Calculated properties

r2SCAN+U linear response, Monte Carlo predicts that Fe3RhF12 [R-3c] (transition: Néel) has a Néel temperature by linear response of 227 K.
r2SCAN linear response, Monte Carlo gives K2RhF6 [P-3m1] a Néel temperature by linear response of 4 K.
r2SCAN linear response, Monte Carlo predicts that potassium iron disulfide (KFeS2) [C2/c] (transition: Néel) has a Néel temperature by linear response of 351 K. In the lab, it shows a Néel temperature of 250 K (by neutron diffraction and heat capacity).
r2SCAN linear response, Monte Carlo gives Co2Na5S4Br [I4mm] a Néel temperature by linear response of 142 K.
r2SCAN linear response, Monte Carlo gives VPS3 [C2/m] (transition: Néel) a Néel temperature by linear response of 359 K.
r2SCAN linear response, Monte Carlo gives FeCsF4 [P4/mmm] a Néel temperature by linear response of 260 K. Experiment gives FeCsF4 (P4/nmm) a Néel temperature of 160 K.
PBE linear response, Monte Carlo gives Mn2LiGe [Cmcm] (transition: Néel) a Néel temperature by linear response of 691 K.
r2SCAN linear response, Monte Carlo gives Ac2NiPdO6 [R-3] (transition: Néel) a Néel temperature by linear response of 138 K.
r2SCAN linear response, Monte Carlo gives ZnFeCsP2 [P2_1/c] (transition: Néel) a Néel temperature by linear response of 714 K.
r2SCAN linear response, Monte Carlo predicts that Fe4BaO7 [P312] has a Néel temperature by linear response of 986 K. When Fe4BaO7 (phase not stated) is measured, the Néel temperature is 945 K (Mossbauer spectroscopy).
r2SCAN linear response, Monte Carlo predicts that zircon-type praseodymium chromate(V) has a Néel temperature by linear response of 30 K.
r2SCAN linear response, Monte Carlo predicts that CuSc2O4 [I4/mmm] has a Néel temperature by linear response of 275 K.
r2SCAN linear response, Monte Carlo predicts that alpha-manganese monotelluride [P6_3/mmc] has a Néel temperature by linear response of 388 K. In the lab, MnTe (P63/mmc) shows a Néel temperature of 310 K (NiAs (B8_1) type, abrupt slope change; susceptibility maximum near 325 K, magnetic susceptibility).
r2SCAN linear response, Monte Carlo predicts that chalcopyrite FeAgSe2 (transition: Néel) has a Néel temperature by linear response of 731 K.
r2SCAN linear response, Monte Carlo predicts that MnSmCsSe3 [Cmcm] has a Néel temperature by linear response of 87 K.
r2SCAN linear response, Monte Carlo gives HTT lanthanum copper oxide a Néel temperature by linear response of 256 K. In experiments on it, the Néel temperature is 317 K (K2NiF4 type).
r2SCAN linear response, Monte Carlo predicts that PdCsF3 [Pm-3m] (transition: Néel) has a Néel temperature by linear response of 732 K.
r2SCAN linear response, Monte Carlo predicts that FeTaO4 [I41md] (transition: Néel) has a Néel temperature by linear response of 287 K. Measurements on FeTaO4 (P42/mnm) find a Néel temperature of 180 K.
r2SCAN linear response, Monte Carlo gives rhombohedral LaFeO3 [R-3c] a Néel temperature by linear response of 690 K. In the lab, LaFeO3 (orthoferrite, Pnma) shows a Néel temperature of 740 K (canted antiferromagnet, printed as Tc).
r2SCAN linear response, Monte Carlo predicts that Zn2Mn2RbAs3 [P-4m2] (transition: Néel) has a Néel temperature by linear response of 206 K.
r2SCAN linear response, Monte Carlo predicts that FeThAsN [P4/nmm] has a Néel temperature by linear response of 223 K.
r2SCAN linear response, Monte Carlo predicts that Mg2CuO2Cl2 [I4/mmm] has a Néel temperature by linear response of 285 K.
r2SCAN linear response, Monte Carlo predicts that MnBa2TeO6 [Fm-3m] (transition: Néel) has a Néel temperature by linear response of 48 K. In the lab, MnBa2TeO6 (Fm-3m) shows a Néel temperature of 20 K.
PBE+U linear response, Monte Carlo predicts that CoCsO2 [C2] (transition: Néel) has a Néel temperature by linear response of 707 K. When CoCsO2 (Cmce) is measured, the Néel temperature is 423.7 K (by muon-spin relaxation).